Computed values

CsSc3Nb2W2O16 in P2/c, no. 13, (100) surface plane
functional: r2SCAN meta-GGA
IE (semilocal DFT): 3.41 eV
semi-local DFT electron affinity (EA): -0.39 eV

NbO(AsO4) in P4/n, no. 85
functional: r2SCAN+rVV10
average volume per atom: 12.3 Å^3/atom

Pt3CuAl in Cmcm, (001) surface
functional: r2SCAN meta-GGA
surface energy σ: 2.03 J/m²

ScAg3Hg2 in C2/m, (100) surface
functional: r2SCAN meta-GGA
electron work function: 4.30 eV

Mo2Te3 in P2_1/m, no. 11, (001) surface plane
functional: rev-vdW-DF2
electron work function: 4.28 eV

LaBiO3 in Pnma, no. 62, (121) surface plane
functional: r2SCAN meta-GGA
remark: perhaps lowered by a distortion
surface energy σ: 0.36 J/m²

bytízite (Cu3SbSe3)
functional: HSE06+D3
net spin moment: 0.00 μB per atom

Mg12Cd5InSe6S12 in Cm, no. 8
functional: HSEsol
theoretical Eg^SOC: 1.03 eV
ρ_calc: 3.47 g cm⁻³
ΔE vs. competing phases: 89 meV per atom

CaY2Sb2Te in Immm, no. 71
functional: r2SCAN meta-GGA
net spin moment: 0.00 μB per atom

MgB7 in Imma, no. 74
functional: HSE06 hybrid DFT
theoretical band gap: 2.16 eV
expt.: band gap = 1.9 eV (single crystal, UV-vis spectroscopy)

BaCu2O4 in Imma, no. 74
functional: HSEsol
formation enthalpy: -1.24 eV/atom

ZrTiSi in P4/nmm
functional: r2SCAN meta-GGA
bulk elastic modulus: 137 GPa

Sr16Ge3As2Te7 in P1, no. 1, neutral Te-site vacancy (VTe)
functional: r2SCAN+rVV10
total magnetic moment difference (cell with one vacancy minus perfect cell): 0.00 μ_B

ZnH(OH) in P3m1, (10-11) surface
functional: r2SCAN meta-GGA
surface energy σ: 0.31 J/m²

GaGe2Bi in I-42d, no. 122
functional: r2SCAN+rVV10
formation enthalpy: 0.11 eV/atom

TiC in P6_3/mmc, no. 194
functional: r2SCAN meta-GGA
average volume per atom: 10.3 Å^3/atom
expt.: TiC (Fm-3m): volume = 10.13 Å³/atom (diffraction)